## TaMnSb2 in P-3m1
r2SCAN meta-GGA results
magnetic moment: 0.96 μB/atom

## Y2MgSe4 in Fd-3m
r²SCAN+rVV10 results
density: 4.42 g/cm³
energy above competing phases: 7 meV/atom
cohesive energy: 5.02 eV/atom

## SiO2 in Fdd2
DFT (PBE) results
volume: 13.7 Å³/atom
experiment: SiO2 (P3221): volume = 12.54 Å³/atom (diffraction)

## RbBr in P6_3/mmc
r²SCAN+rVV10 results
volume: 50.1 Å³/atom
experiment: RbBr (Fm-3m): volume = 40.65 Å³/atom (diffraction)

## Rb4N5S2(N3) in Pmm2
HSE06 hybrid DFT results
calculated least direct gap: 3.07 eV

## NaZrNSe in Pmmn
r2SCAN meta-GGA results
density: 4.58 g/cm³
energy above competing phases: -15 meV/atom
cohesive energy: 5.19 eV/atom

## Cs2SbBr5 in I4mm
diffusion Monte Carlo on cohesion (with LDA's fixed nodes) results
cohesive energy by diffusion Monte Carlo: 2.80 eV per atom

## RbAlH2 in Cmcm
HSE06 hybrid DFT results
formation energy: -0.21 eV/atom